Calculated properties

Crystal & Symmetry & System & Theory & Remark & Result & experiment \\
\hline
half-Heusler yttrium platinum bismuthide & - & - & r2SCAN+rVV10 & - & energy of formation -1.16 eV per atom & - \\
NaAgGa2O4 & P-3m1, #164 & temperature: 300 & r2SCAN & - & lattice thermal conductivity along c at 300 K by the Boltzmann equation in r2SCAN 7.33 W/(m K) & - \\
Cd2SeS & I-42d, #122 & carriers: both & a model fitted to full electron-phonon transport (PBEsol, on bands fitted to HSE06's) & - & best power factor with electrons, as a mean over directions, by a model fitted to full matrix elements 4.7 μW/(cm K²) & - \\
SrHgAl & Imm2, #44 & - & r2SCAN & - & shear modulus 31 GPa; Young's modulus 77 GPa & - \\
BaMnO2I & Cmcm & - & r2SCAN+U & - & density 4.81 g/cm³; energy above competing phases -16 meV/atom & - \\
GaSiS3 & P-31m, #162 & - & Boltzmann equation in r2SCAN+rVV10 & - & share of the lattice thermal conductivity that is tunnelling between modes at 300 K by the Boltzmann equation in r2SCAN 6.69 %; ratio of the lattice thermal conductivity in r2SCAN with dispersion forces at 300 K in the best direction to that in the worst 2.71; lattice thermal conductivity in its worst direction at 300 K by the Boltzmann equation in r2SCAN 1.63 W/(m K); mean width of the phonons, as a share of their frequency, in r2SCAN with dispersion forces at 300 K 3.5 %; mean lattice thermal conductivity at 300 K by the Boltzmann equation in r2SCAN 3.50 W/(m K) & - \\
Y2Mn2O7 & Fd-3m, #227 & - & Boltzmann equation in r2SCAN & - & share of the lattice thermal conductivity that is tunnelling between modes at 300 K by the Boltzmann equation in r2SCAN 12.27 %; mean width of the phonons, as a share of their frequency, at 300 K by the Boltzmann equation in r2SCAN 2.61 % & - \\
SrTb2O4 & Pnma & - & r2SCAN & - & shear modulus 66 GPa; Young's modulus 168 GPa & - \\
Zr3AlC4 & Pm-3m, #221 & - & linear response in PBEsol & - & electron-phonon coupling λ 0.42 & - \\
In3GaO6 & R3, #146 & temperature: 900, bands: hse06, carriers: electrons, doping: 19 & AMSET without the carriers' screening of phonons (r2SCAN's bands fitted to HSE06's, with spin-orbit coupling) & - & Seebeck coefficient with 10¹⁹ electrons per cm³ at 900 K by AMSET -231 μV/K; peak power factor with electrons at 900 K by AMSET 2.9 μW/(cm K²); peak power factor with electrons at 900 K by AMSET along the best axis 2.9 μW/(cm K²); ratio of the best axis's peak power factor with electrons at 900 K by AMSET to the worst axis's at that doping 1.0; peak figure of merit with electrons at 900 K for an assumed lattice 0.21 & - \\
Ca3Au4 & R-3, #148 & - & r2SCAN+rVV10 & - & shear modulus 19 GPa; Young's modulus 52 GPa & - \\
barium tellurate & P2_1/c, #14 & ISPIN = 1 & r2SCAN & - & volume 16.9 Å³ per atom & BaTeO4 (P21/c): volume 16.71 Å³/atom (295 K, diffraction) \\
Er9Fe10Ge10 & Immm, #71 & - & r2SCAN & - & volume 17.6 Å³ per atom & - \\
LaCoSb2 & P4/nmm, #129 & - & PBEsol & the magnetic order is undecided & net moment 0.00 μB per atom & - \\
V4AlC3 MAX phase & - & - & r2SCAN & - & bulk modulus 232 GPa & - \\
BaZr2O5 & Cmcm & - & r2SCAN & - & theoretical band gap 4.37 eV & - \\
MgZn2S3 & Cmc2_1, #36 & temperature: 300 & HSE06 & - & lattice thermal conductivity in its best direction at 300 K by the Boltzmann equation in HSE06 16.65 W/(m K); mean lattice thermal conductivity with one isotope of each element at 300 K by the Boltzmann equation in HSE06 15.92 W/(m K); share of the heat-carrying phonons' scattering that is by four-phonon collisions at 300 K by the Boltzmann equation in HSE06 9.7 %; free path beyond which half of the heat is carried at 300 K by the Boltzmann equation in HSE06 283.1 nm; lattice thermal conductivity along a at 300 K by the Boltzmann equation in HSE06 14.43 W/(m K); lattice thermal conductivity along b at 300 K by the Boltzmann equation in HSE06 15.32 W/(m K) & - \\
Ruddlesden–Popper gadolinium titanium oxysulfide & - & - & r2SCAN & - & bulk modulus 139 GPa & - \\
Sr3Sc2Ge3O12 & Ia-3d, #230 & (110) surface & r2SCAN & may be polar & surface energy 1.80 J/m² & - \\
LiBaSb & P6_3/mmc, #194 & - & HSE06 & - & theoretical least direct gap 1.46 eV & - \\
AlTa2O6 & P4_2/mnm, #136 & - & HSE06 & without LO-TO splitting & top optical phonon 856 cm⁻¹ & - \\
Nb2CuSi2 & P4/mbm, #127 & - & r2SCAN & - & energy of formation -0.40 eV per atom & - \\
Hf2TiO6 & Pbcn, #60 & temperature: 300 & HSE06 & - & lattice thermal conductivity along c at 300 K by the Boltzmann equation in HSE06 5.06 W/(m K) & - \\
Sc2Mg3 & I4/mmm, #139 & - & r2SCAN+rVV10 & - & shear modulus 26 GPa; Young's modulus 67 GPa & - \\